Simulation summary

PET-OMAD-S (machine-learned potential) gives In<sub>2</sub>AlPSb<sub>2</sub> [#119] an atomic volume of 29 Å³ per atom.
BLYP+SOC predicts that SrMgPt2Si2 [P-3m1] has a density of states within about 0.2 eV of the Fermi energy of 0.383 states/eV per atom.
DFT (LDA) predicts that MgAg<sub>2</sub>SnS<sub>4</sub> [#82] has an atomic volume of 22 Å³ per atom.
DFT-PBEsol predicts that Mg<sub>3</sub>HgS<sub>2</sub>SeTe [#8] has a G<sub>Hill</sub> of 14.06 GPa, a Hill-averaged Young's modulus of 38.41 GPa, an ω<sub>max</sub>(Γ) of the simulation cell of 323.7 cm-1, an energy of mixing ΔE<sub>mix</sub> (reference states: Hg<sub>4</sub>S<sub>2</sub>SeTe and Mg<sub>4</sub>S<sub>2</sub>SeTe, both in space group Cm) of 33.09 meV/atom, a Poisson's ratio ν<sub>H</sub> in the Hill approximation of 0.366 and an aggregate compressional wave velocity V<sub>P</sub> of 3.950 km s⁻¹.
DFT-r2SCAN predicts that ZnRuGa [#63] has an atomic volume of 14 Å³ per atom.
HISS predicts that Hf<sub>3</sub>ZrN<sub>2</sub>S<sub>2</sub> [#156] has a calculated energy band gap of 0.0 eV.
PET-OMAD-S+D3(BJ) (machine-learned potential) predicts that Zn<sub>7</sub>S<sub>6</sub>Se [#160] has a K<sub>0</sub> of 79 GPa.
WC gives Lu2RuNi3 [R-3m] an atomic volume of 15 Å³ per atom.
PET-OMAD-S (machine-learned potential) gives galena (lead sulphide) [#225] (-1% biaxial strain in the (111) plane) an E<sub>strained</sub> − E<sub>unstrained</sub> of 0.885 meV/atom and a mean in-plane normal stress in the tension-positive convention of -0.562 GPa.
SevenNet-l3i5 (machine-learned potential) gives CaY<sub>2</sub>Te<sub>3</sub> [#164] an atomic volume of 31 Å³ per atom.
SOGGA11-X predicts that Co<sub>2</sub>SbAsSe<sub>2</sub> [#4] has a calculated energy band gap of 3.2 eV.
DFT-r2SCAN gives SrSiN<sub>2</sub> [#122] an atomic volume of 13 Å³ per atom. In the lab, SrSiN2 (P21/c) shows a volume of 13.71 Å³/atom (150 K, diffraction).
DFT-PBEsol predicts that SrMgGa<sub>2</sub> [#225] has an atomic volume of 23 Å³ per atom.
HSE12s gives BaZn<sub>3</sub>O<sub>4</sub> [#65] (remark: doubtful) a harmonic mean of the directional hole effective masses of 0.781 m_0.
PBEsol+D3(BJ) predicts that CSe<sub>2</sub> (carbon diselenide) [#64] (at 3 GPa) (remark: without LO-TO splitting) has an ω<sub>max</sub>(Γ) of 1224 cm-1.
DFT-HSE06 predicts that VTa<sub>5</sub>Pt<sub>2</sub> [#115] has a calculated energy band gap of 0.0 eV.
MACE-MPA-0 (machine-learned potential) predicts that Ta<sub>2</sub>HfSiC<sub>4</sub> [#156] has a ΔE<sub>f</sub> of -0.1 eV per atom.
SevenNet-0 (machine-learned potential) gives K2NbO3F [I4mm] an atomic volume of 16 Å³ per atom.
DFT-PBEsol predicts that HfTiGa₂Sb₂ [Imma, orthorhombic] has an aggregate compressional wave velocity V<sub>P</sub> of 4.383 km s⁻¹, a S-wave velocity of the polycrystalline material of 2.391 km s⁻¹ and an elastic Debye temperature θ<sub>D</sub> of 293.8 K.
DFT (LDA) gives ZrPd<sub>3</sub>B [#221] a ΔE<sub>f</sub> of -0.3 eV per atom.
DFT-r2SCAN gives CuAlSTe [#24] a ΔE<sub>f</sub> of -0.6 eV per atom.
DFT-r2SCAN gives BaIr<sub>2</sub>Ni [#160] a cell parameter a of 4.331 angstrom, a c of 16.66 angstrom, a density of 10.68 g/cm3 and a mean nearest-neighbor separation of 2.615 angstrom.
BEEF-vdW gives rhombohedral LaFeO3 [R-3c] (+1.2% biaxial strain in the (0001) plane) a density of states within about 0.2 eV of the Fermi energy of 0.547 states/eV per atom, a DOS spin polarization near E<sub>F</sub> of -47.30 %, a largest atomic spin magnetic moment of 3.272 Bohr magnetons, an E<sub>strained</sub> − E<sub>unstrained</sub> of 1.460 meV/atom and a mean in-plane normal stress in the tension-positive convention of 2.429 GPa. Experimentally, unstrained LaFeO3 (Pnma) has an ordered moment of 4.6 μB (for Fe).
HISS gives RuMoCN [#38] an atomic volume of 10 Å³ per atom.